K4VP2S9 (Pna21): calculated and measured properties

### Volume
| source | value | notes |
|---|---|---|
| r2SCAN+rVV10 | 25.74 Å³/atom | calculated |
| lab | 26.17 Å³/atom | 180 K, diffraction |